{"formula": "zinc-blende InP", "sg": "F-43m, #216", "case": "(001)-plane biaxial strain: +1.5%", "xc": "PET-OMat-S+D3(BJ) (machine-learned potential)", "energy relative to the unstrained cell [meV/atom]": 2.759, "mean in-plane stress, positive in tension [GPa]": 1.154}
{"formula": "Ba3CdF8", "sg": "Pm-3m", "xc": "GGA-PBEsol", "volume [Å³ per atom]": 18}
{"formula": "cubic antiperovskite Ca3NSb", "xc": "GGA-PBE", "volume [Å³ per atom]": 23, "measured": "volume 22.87 Å³/atom (diffraction)"}
{"formula": "InGaAsP3", "sg": "P3m1, #156", "xc": "GFN1-xTB (tight binding)", "bulk modulus [GPa]": 62}
{"formula": "hcp Ag", "case": "+3% [1-100] uniaxial strain", "xc": "r²SCAN", "theoretical band gap [eV]": 0.0, "measured": "unstrained Ag (Fm-3m): band gap 0 eV (a metal, no gap)"}
{"formula": "vacancy-ordered double perovskite Cs2TeCl6", "xc": "DFT-LDA", "mean electron mass [electron masses]": 0.58}
{"formula": "AlBP2", "sg": "R3m", "case": "+1% uniaxial strain along [11-20]", "xc": "WC", "theoretical band gap [eV]": 0.3}
{"formula": "O3-type NaCoO2", "case": "(0001)-plane biaxial strain: +0.5%", "xc": "mBJ", "remark": "doubtful", "hole mass (harmonic mean over directions) [m_e]": 3.640}
{"formula": "calcium tin nitride (Ca3SnN)", "sg": "Pm-3m, #221", "xc": "vdW-DF-C09", "density of states within about 0.2 eV of the Fermi level [states/eV per atom]": 0.717}
{"formula": "barium cadmium fluoride (BaCdF4)", "sg": "P4/mmm, #123", "xc": "DFT-LDA", "volume [Å³ per atom]": 15}
{"formula": "rubidium yttrium sulfide (RbYS2)", "sg": "R-3m, #166", "case": "(0001)-plane biaxial strain: -1%", "xc": "GGA-PBEsol", "transverse speed of sound in a polycrystal [km/s]": 2.786, "elastic Debye temperature [K]": 310.8}
{"formula": "3C-SiC", "sg": "F-43m, #216", "case": "5 GPa", "xc": "GGA-PBEsol", "Poisson's ratio (Hill average)": 0.184, "longitudinal speed of sound in a polycrystal [km/s]": 12.28, "transverse speed of sound in a polycrystal [km/s]": 7.636, "elastic Debye temperature [K]": 1159, "measured": "SiC (3C, F-43m) at ambient pressure: Debye temperature 1200 K (300 K); SiC (cubic, F-43m) at ambient pressure: longitudinal speed of sound 11.2 km/s; SiC (phase not stated) at ambient pressure: transverse speed of sound 7.57 km/s (typical polycrystalline ceramic, density 3.16 g/cm3); SiC (β, F-43m) at ambient pressure: Poisson's ratio 0.19"}
{"formula": "CuAu-ordered Ga2PAs", "case": "(001)-plane biaxial strain: +2.25%", "xc": "PBE+D3(BJ)", "theoretical smallest direct gap [eV]": 0.771, "measured": "GaP0.5As0.5 (alloy, F-43m): smallest direct gap 2.04 eV (polycrystal, 1e+17 carriers per cm³, 300 K, electroreflectance)"}
{"formula": "SrIn2 intermetallic", "sg": "P6_3/mmc, #194", "xc": "PET-MAD-S 1.6 (machine-learned potential)", "volume [Å³ per atom]": 30}
{"formula": "CsCl-type CoGa", "xc": "PET-OMat-S (machine-learned potential)", "remark": "without LO-TO splitting", "top optical phonon [cm⁻¹]": 227}
{"formula": "Mo", "sg": "Im-3m", "case": "at 2.5 GPa", "xc": "GGA-PBEsol", "density of states within about 0.2 eV of the Fermi level [states/eV per atom]": 0.618, "mean Fermi velocity [10⁵ m/s]": 8.052, "Drude plasma energy (mean over directions) [eV]": 8.940, "resistivity times mean free path, ρλ (mean over directions) [10⁻¹⁶ Ω m²]": 5.782, "measured": "Mo (Im-3m): product of resistivity and mean free path 7.7 10⁻¹⁶ Ω m² (film, 295 K, by Fuchs' model, Fuchs-Sondheimer fit of resistivity against thickness); Mo (Im-3m) at ambient pressure: plasma energy 5.78 eV (from infrared Drude fit, optical)"}
{"formula": "In2AlAs3", "sg": "P3m1", "xc": "GW (G0W0@PBE)", "theoretical smallest direct gap [eV]": 0.810}
{"formula": "rock-salt CsCl", "xc": "PW91", "remark": "doubtful", "hole mass (harmonic mean over directions) [m_e]": 1.850}
{"formula": "Sc2GaN3", "sg": "I4/mmm", "xc": "TPSS", "hole mass (harmonic mean over directions) [m_e]": 0.345}
{"formula": "GaAlP2", "sg": "P3m1", "xc": "GGA-PBEsol", "bulk modulus [GPa]": 86}
{"formula": "Li4Zn4AsP3", "sg": "P-43m, #215", "xc": "GGA-PBEsol", "remark": "doubtful", "static permittivity": 16}
{"formula": "tungsten molybdenum nitride (WMoN2)", "sg": "P3m1, #156", "xc": "GGA-PBEsol", "volume [Å³ per atom]": 12}
{"formula": "rock-salt TaC", "case": "8 GPa", "xc": "GGA-PBEsol", "lattice constant a [Å]": 4.407, "density [g/cm³]": 14.97, "mean distance to the nearest neighbour [Å]": 2.204, "shortest distance from C to its first shell of neighbours [Å]": 2.204, "longest distance from C to its first shell of neighbours [Å]": 2.204, "change in volume [%]": -2.200, "measured": "TaC (Fm-3m) at ambient pressure: a = 4.45 Å; TaC (cubic, Fm-3m) at ambient pressure: density 14.5 g/cm³ (293 K)"}
{"formula": "strontium calcium tungsten oxide (SrCaW2O8)", "sg": "I-4, #82", "xc": "GGA-PBEsol", "bulk modulus [GPa]": 76}